Calculated properties

Task: estimate the rev-vdW-DF2 result for B6N5P (P-62m, No. 189) (under an applied pressure of 1.5 GPa).
Answer: volume 10 Å³/atom

Task: estimate the PBE result for an ultrathin sheet of lead(II) oxide (in-plane uniaxial ε = +3%, ⊥ shortest lattice translation, other dimensions kept constant).
Answer: calculated smallest direct gap 2.319 eV

Task: estimate the r2SCAN+rVV10 result for CdMg4O5 (I-4m2, No. 119) (+1.6% isotropic strain within the (001) plane).
Answer: volume 13 Å³/atom

Q: What does rigid-ion Morse (force field) give for cubic perovskite barium zirconate (+1% isotropic strain within the (111) plane)?
A: The energy relative to the unstrained cell is 2.792 meV/atom and the mean in-plane stress, positive in tension is 2.995 GPa.

Q: What does PBEsol give for Cd5Se2Te3 (C2/m, No. 12) (remark: doubtful)?
A: The density of states within about 0.2 eV of the Fermi level is 0.343 states/eV per atom.

Q: What does PET-OMat-S+D3(BJ) (machine-learned potential) give for In2Ga3P5 (R3m) (remark: without LO-TO splitting)?
A: The highest zone-center phonon is 381 cm-1.

Q: What does GFN1-xTB (tight binding) give for Ga3NO3 (R-3m, No. 166)?
A: The volume is 11 Å³/atom.

Q: What does SevenNet-0 (machine-learned potential) give for LaPd2Ge2 (I4/mmm, No. 139) (under an applied pressure of 8 GPa)?
A: The volume is 19 Å³/atom.

Q: What does PET-MAD-S 1.6 (machine-learned potential) give for TaTi4C5 (R-3m, No. 166) (uniaxially strained by +3% along [0001])?
A: The energy relative to the unstrained cell is 11.09 meV/atom and the uniaxial stress, positive in tension is 11.73 GPa.

Q: What does r2SCAN give for zinc-blende ZnS (F-43m, No. 216)?
A: The calculated smallest direct gap is 2.719 eV.
Measurements on ZnS (F-43m) find a band gap of 3.6 eV (β, 0 K).

Task: estimate the r2SCAN result for VHI (P6_3/mmc, No. 194) (under an applied pressure of 2 GPa).
Answer: magnetic moment 1.0 μB/atom

Q: What does PBE give for an ultrathin sheet of platinum diselenide?
A: The electron affinity is 4.3 eV.

Task: estimate the PBEsol result for Mn2SSe (R-3m, No. 166) (+1.2% isotropic strain within the (11-20) plane) (remark: not the ground state).
Answer: volume 17 Å³/atom

Task: estimate the GW (G0W0 from PBE) result for hexagonal boron nitride.
Answer: calculated smallest direct gap 4.933 eV
In the lab, BN (hexagonal (h-BN), P63/mmc) shows a smallest direct gap of 6.4 eV (film, 300 K, photocurrent spectroscopy).

Task: estimate the SCAN result for Cu2ZrP2 (P-3m1, No. 164) (+1.6% isotropic strain within the (0001) plane).
Answer: density of states within about 0.2 eV of the Fermi level 0.111 states/eV per atom

Task: estimate the RPBE+D3 result for α-gallium (-1.2% isotropic strain within the (001) plane).
Answer: density of states within about 0.2 eV of the Fermi level 0.215 states/eV per atom, energy relative to the unstrained cell 2.320 meV/atom and mean in-plane stress, positive in tension -1.334 GPa